crystal & symmetry & system & experiment & method & remark & result \\
\hline
Ca7Ge3N2 & Cmmm & - & - & DFT (r2SCAN) & - & calculated VBM–CBM gap 0.00 eV \\
B1 MnO & - & - & formation enthalpy -385.2 kJ/mol, or -1.996 eV/atom (powder, tabulated thermochemical value) & hybrid DFT (HSE06) & - & formation energy per atom -1.89 eV atom⁻¹ \\
NaMn$_{3}$V$_{4}$O$_{12}$ & #204 & - & - & DFT (r2SCAN) & - & cell volume per atom 9.8 Å³ per atom \\
SiClF$_{3}$ & #36 & (131)-oriented surface & - & r²SCAN+rVV10 & - & surface energy γ 0.11 J/m2 \\
wurtzite GaN & P63mc & - & - & r²SCAN+rVV10 & - & net magnetic moment μ 0.00 μB per atom \\
MAX-phase Hf$_{2}$AlC & - & - & - & the RPA on the bulk modulus (on r²SCAN's orbitals) & - & bulk modulus in the random-phase approximation 147 GPa \\
K$_{3}$CoI$_{5}$ & #62 & transition: Néel & - & r²SCAN+U linear response & - & mean-field T_N from linear-response exchange constants 9.0 K; Weiss temperature from linear-response exchange parameters -9 K; spin-wave bandwidth (linear response) 2 meV; magnon velocity v$_{m}$ calculated by the linear-response method 1.3 km/s \\
Th$_{3}$Pd$_{2}$Ge$_{4}$ & #12 & - & - & DFT (r2SCAN) & - & formation energy per atom -0.92 eV atom⁻¹ \\
fct CoPt & - & - & - & r²SCAN with spin-orbit coupling, self-consistent & - & self-consistent r2SCAN magnetocrystalline anisotropy constant K 3.99 MJ/m³; MAE per magnetic atom (r2SCAN, self-consistent) 0.665 meV \\
Li4(OH)3Br & P21/m & - & Li4(OH)3Br (phase not stated): density 1.85 g/cm³ (solid close to the peritectic temperature of 289 C) & DFT (r2SCAN) & - & theoretical density 2.00 g/cm³; decomposition energy (negative if stable) -17 meV/atom; cohesive energy (E$_{coh}$) 3.78 eV atom⁻¹ \\
MnAl$_{5}$ & #12 & (100)-oriented surface & - & DFT (r2SCAN) & - & WF 4.10 eV \\
Th$_{2}$Mn$_{2}$Co$_{15}$ & #166 & - & - & DFT (r2SCAN) & - & cell volume per atom 13.2 Å³ per atom \\
AgMg$_{2}$AlTe$_{4}$ & #121 & - & - & r²SCAN+rVV10 & - & B$_{0}$ 43 GPa \\
MnFe4Ge6 & C2 & (31-1) surface & - & DFT (r2SCAN) & - & surface energy γ 1.22 J/m2 \\
MgTiN$_{2}$ & #166 & - & - & SCAN & - & cell volume per atom 9.7 Å³ per atom \\
Si$_{2}$(CN$_{2}$)N$_{2}$ & #7 & without spin polarization & - & r²SCAN+rVV10 & - & formation energy per atom -0.81 eV atom⁻¹ \\
Rh$_{2}$CoSn & #139 & - & saturation moment per atom 0.61 μB & DFT (r2SCAN) & - & maximum local moment m$_{max}$ 2.13 μB; volume magnetization μ$_{0M}$ 0.55 T; absolute DOS spin polarization at E$_{F}$ 21 % \\
ScSb$_{5}$O$_{9}$ & #8 & - & - & G0W0 with spin-orbit coupling & - & calculated VBM–CBM gap 3.74 eV \\
FeZn & #123 & - & - & r²SCAN+DMFT at 600 K with a fixed double counting, paramagnetic & - & E$_{g}$ (DMFT, paramagnetic) 0.0 eV; largest single-axis instantaneous local moment from dynamical mean-field theory 2.28 μB; largest long-lived local moment of the paramagnet along a single axis from dynamical mean-field theory 1.81 μB \\
MnTe & F-43m & (111) surface & - & DFT (r2SCAN) & may be polar & surface energy γ 0.50 J/m2 \\
β-NaFeO$_{2}$ & - & - & NaFeO2 (R-3m): saturation moment per atom 1.25 μB (in a saturating field, pulsed-field magnetization to 25 T) & hybrid DFT (HSE06) & - & net magnetic moment μ 0.00 μB per atom \\
ordered MoTe$_{1.5}$Se$_{0.5}$ & #156 & - & - & hybrid DFT (HSE06) & - & calculated VBM–CBM gap 0.99 eV \\
Hf$_{6}$NiAl$_{2}$ & #40 & (031)-oriented surface, without spin polarization & - & DFT (r2SCAN) & - & surface energy γ 2.05 J/m2 \\
antiperovskite Sr$_{3}$SnO & - & - & - & r²SCAN+rVV10 & - & cell volume per atom 26.9 Å³ per atom \\
Hf2Co & I4/mcm & (211) surface & - & DFT (r2SCAN) & - & surface energy γ 2.09 J/m2 \\
Ti$_{3}$Tc$_{2}$Sn & #164 & - & - & HSE06 with spin-orbit coupling & - & E$_{g}$ (HSE06+SOC) 0.00 eV; signed inversion gap at the HSE06 level (positive if normal, negative if inverted) -1.62 eV \\
inverse perovskite Ti$_{3}$AlN & - & - & - & DFT (r2SCAN) & - & theoretical density 4.41 g/cm³; decomposition energy (negative if stable) 54 meV/atom; cohesive energy (E$_{coh}$) 5.52 eV atom⁻¹; D(E$_{F}$) 0.78 per eV per atom \\
Na$_{2}$CdSiO$_{4}$ & #121 & - & - & DFT (r2SCAN) & - & calculated VBM–CBM gap 2.59 eV \\
molybdenite (MoS$_{2}$) & #194 & - & formation enthalpy -64.96 kcal/mol & r²SCAN+rVV10 & - & formation energy per atom -0.99 eV atom⁻¹ \\
Ba$_{2}$ZnSe$_{3}$ & #62 & (111)-oriented surface & - & r²SCAN+rVV10 & - & surface energy γ 0.64 J/m2 \\
Na$_{2}$AuBi & #63 & (100)-oriented surface & - & DFT (r2SCAN) & - & surface energy γ 0.30 J/m2 \\
MnCoGa & #107 & - & - & DFT (r2SCAN) & - & formation energy per atom -0.25 eV atom⁻¹ \\